First-principles data

BiSbV2O8 (space group P2), biaxial ε∥ = +4.5%, (100) plane by PBEsol -> mean high-frequency relative permittivity 4.389, n∞ (orientational average) 2.095
WTi2C3 (space group Amm2) by HSE12s -> density of states within about 0.2 eV of the Fermi energy 0.399 states/eV per atom
Y3Zr (space group Pmm2) by r2SCAN -> mass density 4.920 g/cm³, ⟨dNN⟩ 3.404 angstrom, lattice parameter a 3.541 angstrom, b lattice parameter 5.493 angstrom, lattice parameter c 6.211 angstrom, mean Y-site bond distance (CN = 12) 3.503 angstrom
L10 CoPt (space group P4/mmm), -2.4% uniaxial strain along [110] by BEEF-vdW -> V/N 13.6 Å³ per atom [expt.: unstrained CoPt (P4/mmm): volume 13.34 Å³/atom (diffraction)]
BaLaPd2P2 (space group C2/m) by LDA -> calculated bandgap energy 0.00 eV
BeCu2GeSe4 (space group I-42m) by WC -> density of states within about 0.2 eV of the Fermi energy 0.090 states/eV per atom
Co3GeAl2 (space group P4/mmm) by r2SCAN -> lowest zone-center optical phonon frequency (negative if imaginary) 126.8 cm⁻¹
Gd3ZrO (space group P-4m2), -3% [001] uniaxial strain by PBEsol -> lattice parameter a 4.848 angstrom, lattice parameter c 4.648 angstrom, mass density 8.799 g/cm³, ⟨dNN⟩ 2.570 angstrom, min. O–1NN distance 2.324 angstrom, d_max from O to its first coordination shell 2.424 angstrom
K2HfTeO6 (space group Fm-3m) by r2SCAN -> total (electronic + ionic) dielectric constant 15.8
WVSiN (space group Pmm2) by r2SCAN+D3(BJ)-ATM -> calculated bandgap energy 0.00 eV
gallium nitride (GaN) (space group P42/mnm) by LAK -> V/N 12.3 Å³ per atom [expt.: GaN (P63mc): volume 11.52 Å³/atom (diffraction)]
HfAg2 (space group P6/mmm), on the lattice of HfCu2 by HSE06 -> calculated bandgap energy 0.00 eV
BiSbTe2Br2 (space group Pm) by PBEsol+D3(BJ) -> calculated bandgap energy 0.94 eV
AgIF6 (space group Fm-3m) by PBEsol -> E_f -1.46 eV atom⁻¹
SnGe2SiO8 (space group Cmmm) by PBEsol -> incompressibility 229 GPa
YPdGa2 (space group R-3m) by PBEsol -> calculated bandgap energy 0.00 eV
Cs2Ac2Se3S (space group Pm) by PBEsol -> incompressibility 33 GPa
NaMoGa2F6 (space group Fm-3m) by SevenNet-0 (machine-learned potential) -> V/N 16.2 Å³ per atom
Hg3ZnS2Te2 (space group Pmm2) by PBEsol -> V/N 28.0 Å³ per atom
Ti2Cu3 (space group C2/m) by r2SCAN -> density of states within about 0.2 eV of the Fermi energy 0.638 states/eV per atom, Drude plasma energy ħω_p averaged over directions 3.192 eV, product of resistivity and electron mean free path, averaged over directions 15.28 10⁻¹⁶ Ω m²
Mg2SnZnO4 (space group Pmm2) by r2SCAN (remark: without LO-TO splitting) -> maximum zone-center phonon frequency (no LO-TO splitting) 558 cm⁻¹
K2NbO3F (space group I4mm) by HSEsol -> calculated Eg^dir 3.926 eV
orthorhombic OsB2 (space group Pmmn), +2% biaxial strain in the (001) plane, other dimensions held by rev-vdW-DF2 -> density of states within about 0.2 eV of the Fermi energy 0.212 states/eV per atom
CdTiWO6 (space group P312) by PBEsol -> E_f -2.29 eV atom⁻¹
cadmium sulfide (CdS) (space group P42/mnm), -3.6% [110] uniaxial strain by r2SCAN -> avg. transverse strain εT 1.155 %
CdO (space group Fm-3m), -2.4% uniaxial strain along [001] by PET-OMat-S (machine-learned potential) -> lowest zone-center optical phonon frequency (negative if imaginary) 205.2 cm⁻¹
Al5P2AsBi2 (space group C2) by r2SCAN -> total (electronic + ionic) dielectric constant 12.3
KMg4SbBi2 (space group P4/mmm), +1.6% [001] uniaxial strain by HSE06 (remark: without LO-TO splitting) -> maximum zone-center phonon frequency (no LO-TO splitting) 268 cm⁻¹
Sr2PdCuAs2 (space group P-6m2) by SCAN -> V/N 22.9 Å³ per atom
VZn3 (space group Pm-3m) by LDA -> V/N 12.8 Å³ per atom [expt.: volume 14.24 Å³/atom (diffraction)]
Pt2Au (space group Immm) by rMS-RPBEl (remark: doubtful: it includes the strain energy of another functional's geometry) -> E_f 0.10 eV atom⁻¹
matlockite-type PbFI by LDA+SOC (remark: doubtful: it includes the strain energy of another functional's geometry) -> E_f -1.69 eV atom⁻¹